DFT results

With SevenNet-l3i5 (machine-learned potential), we obtain for MgFeO3 [R-3] (under biaxial strain of +2% in the (0001) plane) a volume of 10.7 Å^3/atom. With PET-OMAD-S (machine-learned potential), we obtain for PtS (platinous sulfide) [P42/mmc] (under biaxial strain of +0.5% in the (100) plane) a volume of 18.4 Å^3/atom. Experimentally, unstrained PtS (P42/mmc) has a volume of 18.36 Å³/atom (diffraction). Calculations on ZrRuCo5Ge6 [Cmm2] with MACE-MPA-0 (machine-learned potential) yield a volume of 13.7 Å^3/atom. Calculations on YInAl2O6 [Cm] with MACE-MPA-0+D3(BJ) (machine-learned potential) yield a volume of 12.5 Å^3/atom. With CHGNet 0.3.0 (machine-learned potential), we obtain for M'-type dysprosium orthotantalate (-3% strain applied along the [010] axis) (remark: not the ground state) a volume of 12.4 Å^3/atom. As measured, unstrained DyTaO4 (P2/c) has a volume of 12.36 Å³/atom (diffraction). Calculations on TiMoRu2N2 [P4mm] with DFT (PBEsol) yield a volume of 11.7 Å^3/atom. Calculations on Fe3NiB2 [Cmcm] (under biaxial strain of -1% in the (001) plane) with DFT (PBEsol) yield a volume of 8.5 Å^3/atom. With DFT (PBEsol), we obtain for YGaN2 [P3m1] a volume of 11.8 Å^3/atom.